| Formula | Symmetry | Case | Functional | Remark | Volume per atom [A^3/atom] | lab value |
|---|---|---|---|---|---|---|
| Sc4Zr3TiIn4 | C2/m | - | PET-OMat-S (machine-learned potential) | - | 22.3 | - |
| Al4N3P | P3m1 | - | PBEsol | - | 12.5 | - |
| MgCd2Hg2O5 | P1 | - | r²SCAN | - | 15.8 | - |
| Hg3ZnS3Te | R3m | - | Stillinger-Weber (force field) | - | 25.7 | - |
| kesterite Ag2ZnSiS4 | - | uniaxial strain ε = +1.6% along [110] | HISS | - | 20.9 | - |
| CsTlIn2I4 | P2/m | uniaxial strain ε = +1% along [010] | r²SCAN | - | 47.0 | - |
| Ti3Mo | Imma | - | r²SCAN | - | 16.5 | - |
| TaWMoSi6 | Fmm2 | - | PBEsol | - | 13.7 | - |
| SrGe2Br5Cl | Cm | - | rVV10 | - | 31.6 | - |
| cubic boron arsenide | F-43m | - | r²SCAN | - | 13.7 | volume = 13.63 Å³/atom (diffraction) |
| Ti6CuSn2 | P-62m | - | BEEF-vdW | - | 18.0 | - |
| ordered In0.5Al0.5Se | C2/c | - | SG4 | - | 24.1 | - |
| ordered SrS0.5Te0.5 | R3m | - | r²SCAN | - | 32.7 | - |
| antiperovskite Mn3HgN | Pm-3m | - | PET-OMat-S (machine-learned potential) | not the ground state | 13.2 | - |
| AlSb | P42/mnm | -0.5% uniaxial strain along [110] | LDA | - | 29.8 | unstrained AlSb (F-43m): volume = 28.86 Å³/atom (diffraction) |
| famatinite In0.25Ga0.75As | - | - | PBEsol | - | 23.9 | - |
| CdHgZn3S3Te2 | Cm | - | r2SCANh | - | 25.1 | - |
| HfW2N2 | Immm | - | PET-MAD-S 1.6 (machine-learned potential) | - | 12.0 | - |
| NbPtCu | P-6m2 | - | PBEsol | - | 14.6 | - |
| Sr4NiPtCu2P4 | Imm2 | +2% isotropic strain within the (001) plane | r2SCAN+SOC | - | 21.4 | - |
| ordered Ge0.25Si0.75 | P-4m2 | uniaxial strain ε = +0.8% along [100] | Tersoff (force field) | - | 20.7 | - |
| ScInSe3 | P21/m | - | rev-vdW-DF2 | - | 27.6 | - |
| CaPN | P2_1/m | - | PET-OMAD-S (machine-learned potential) | - | 16.3 | - |
| LN-type zinc metastannate | - | uniaxial strain ε = +3% along [1-100] | LDA | - | 11.1 | - |